Computed values

Formula & Space group & System & Method & Remark & Result & measured \\
\hline
C4 Ta2 Ti1 V1 & P2/m & - & PET-OMat-S (machine-learned potential) & - & volume per atom 10.5 Å3/atom & - \\
Au1 Si4 & Ccce & P = 5 GPa & PBEsol & - & volume per atom 15.3 Å3/atom & - \\
B1 Ga2 In1 N4 & Cm & P = 10 GPa & HSE06@PBE & - & calculated smallest direct gap 2.448 eV & - \\
4H-germanium & P6$_3$/mmc & +1.5% equibiaxial strain in (0001) & CHGNet 0.3.0 (machine-learned potential) & - & volume per atom 23.9 Å3/atom & unstrained Ge (Fd-3m): volume 22.64 Å³/atom (298 K, diffraction) \\
Fe1 H6 Mg1 Pb1 & F$\bar{4}$3m & P = 16 GPa & HSEsol & - & calculated bandgap energy 1.73 eV & - \\
H3 Mn1 Na1 & Pm$\bar{3}$m & -0.75% equibiaxial strain in (111) & PBEsol & not the ground state & lattice parameter a 3.680 Å; ρ$_{calc}$ 2.698 g/cm3; mean nearest-neighbour distance 1.990 Å; minimum distance from H to its nearest neighbors 1.840 Å; maximum distance from H to its first-shell neighbors 1.840 Å; strain perpendicular to the (111) plane 0.445 % & - \\
W3MoTe8 & P-6m2 & +3% biaxial strain in the (0001) plane & vdW-DF-cx & - & m$_e$* 0.73 m0 & - \\
Zr4CN3 & Pm-3m & -2.4% biaxial strain in the (001) plane & PET-MAD-S 1.6 (machine-learned potential) & - & volume per atom 11.9 Å3/atom & - \\
FeCoZnSi & F-43m & at 3 GPa & BLYP & - & volume per atom 12.5 Å3/atom & - \\
Mn3 Mo1 O12 Sr4 & P4/mmm & - & r2SCAN & - & max. atomic spin moment m$_s$ 3.710 Bohr magnetons & - \\
Zn$_2$As$_2$O$_7$ (zinc pyroarsenate) & C2/m & - & CHGNet 0.3.0 (machine-learned potential) & - & volume per atom 12.4 Å3/atom & Zn2As2O7 (C2/c): volume 12.13 Å³/atom (240 K, diffraction) \\
Zn2SmNd & Fm-3m & - & r2SCAN & - & ΔH$_f$ -0.25 eV per atom & - \\